DFT results

Compound	Symmetry	System	experiment	Functional	Remark	Result
cubic lithium tetrahydroberyllate (Li2BeH4)	#227	-	-	GGA-PBE	-	theoretical density 0.86 g cm⁻³; energy above the lowest-energy combination of other phases 80 meV/atom; E_coh 2.52 eV atom⁻¹
cubic Co4Ge5V4	#215	-	-	r²SCAN	-	theoretical density 7.46 g cm⁻³; energy above the lowest-energy combination of other phases 271 meV/atom; E_coh 4.46 eV atom⁻¹; electronic density of states at the Fermi level N(EF) 0.37 per eV per atom
tetragonal Cu2Po4SiZn	#82	-	-	HSEsol	-	cell volume per atom 28.9 Å^3/atom
tetragonal BiCsMn	#129	-	-	r2SCAN+rVV10	-	theoretical density 6.25 g cm⁻³; energy above the lowest-energy combination of other phases -35 meV/atom; E_coh 2.66 eV atom⁻¹
ScWO4	Pnc2	element: W	-	PBEsol+U+V	-	mean Hubbard parameter U from linear-response calculations 4.05 eV; mean linear-response V (metal–ligand) 1.08 eV; d-state share of the valence band edge calculated with PBEsol+U+V 58 %
trigonal AgF3Ni	#162	-	-	r2SCAN+U	-	theoretical density 5.27 g cm⁻³; energy above the lowest-energy combination of other phases 116 meV/atom
elpasolite Cs2F6LuNa	-	-	-	PBE0	-	E_form -3.45 eV atom⁻¹
rhombohedral F6GeMn	#148	-	-	r2SCAN+U	-	F2 release energy 6.85 eV per molecule; mass loss as F2 in the first decomposition step 31.5 %
monoclinic F6KMnSb	#12	-	-	r2SCAN+rVV10	-	theoretical density 3.42 g cm⁻³; energy above the lowest-energy combination of other phases 60 meV/atom; E_coh 4.15 eV atom⁻¹
NaCu4Te4	P-6m2	-	-	r²SCAN	-	theoretical density 5.90 g cm⁻³; energy above the lowest-energy combination of other phases 26 meV/atom; E_coh 3.10 eV atom⁻¹; electronic density of states at the Fermi level N(EF) 0.23 per eV per atom
BaSiN2	Cmce	-	-	r²SCAN	-	shear modulus μ 41 GPa; E 108 GPa
monoclinic K2Mn7S8	#5	-	-	r²SCAN	-	theoretical density 2.74 g cm⁻³; energy above the lowest-energy combination of other phases 45 meV/atom; E_coh 3.99 eV atom⁻¹
hexagonal B8LuMo3	#191	-	-	r²SCAN	-	theoretical density 8.31 g cm⁻³; energy above the lowest-energy combination of other phases 102 meV/atom; E_coh 6.36 eV atom⁻¹; electronic density of states at the Fermi level N(EF) 0.36 per eV per atom
orthorhombic Na2PdSe2	#36	-	-	HSE06	-	calculated band-gap energy 1.55 eV
monoclinic Br2Cl2CoLi2	#6	-	-	r2SCAN+rVV10	-	cell volume per atom 20.3 Å^3/atom
vacancy-ordered double perovskite cesium hexachlorostannate	#225	-	band gap 3.9 eV (vacancy-ordered double perovskite)	QSGW	-	calculated band-gap energy 6.39 eV
tetragonal AsF3Mn2Sr	#119	-	-	r²SCAN	the magnetic order is undecided	magnetization M 0.71 μ_B/atom
hexagonal BaLiSb	#187	-	-	GGA-PBE	-	theoretical density 4.57 g cm⁻³; energy above the lowest-energy combination of other phases 46 meV/atom; E_coh 2.98 eV atom⁻¹
CsBeF3	Cmc21	-	-	r2SCAN0	-	calculated band-gap energy 10.14 eV
EuCO3	R-3c	-	-	r²SCAN	-	magnetization M 1.40 μ_B/atom
rhombohedral GeMg5Sb2	#166	-	-	r²SCAN	-	cell volume per atom 24.4 Å^3/atom
trigonal FGd2NO	#156	-	-	r²SCAN	-	magnetization M 0.00 μ_B/atom
elpasolite Br6Cs2GdNa	-	-	-	r2SCAN+rVV10	-	calculated band-gap energy 3.60 eV
cubic Au4Cd3Sm	#229	-	-	r²SCAN	-	E_form -0.33 eV atom⁻¹
NaMnSi2O6	C2/c	-	volume 10.60 Å³/atom (diffraction)	r²SCAN	-	cell volume per atom 10.6 Å^3/atom
MnO	Pmn21	-	MnO (Fm-3m): volume 10.97 Å³/atom (diffraction)	r²SCAN	-	cell volume per atom 13.2 Å^3/atom
GdPt2Sn	P63/mmc	-	-	r²SCAN	-	theoretical density 13.50 g cm⁻³; energy above the lowest-energy combination of other phases -25 meV/atom; E_coh 5.69 eV atom⁻¹; electronic density of states at the Fermi level N(EF) 0.45 per eV per atom
cubic Ba2O6PbPt	#225	-	-	GGA-PBE	-	shear modulus μ 51.9 GPa; E 130 GPa
trigonal Ga2Ni5Te4	#164	-	-	r2SCAN+rVV10	-	cell volume per atom 17.6 Å^3/atom
tetragonal GaNaS6Sn2	#122	-	-	r²SCAN	-	magnetization M 0.00 μ_B/atom
Rb3Mn2F7	I4/mmm	-	-	r2SCAN+U+rVV10	-	theoretical density 4.21 g cm⁻³; energy above the lowest-energy combination of other phases 0 meV/atom
BaRh3Pb2	P6/mmm	-	-	r²SCAN	-	magnetization M 0.00 μ_B/atom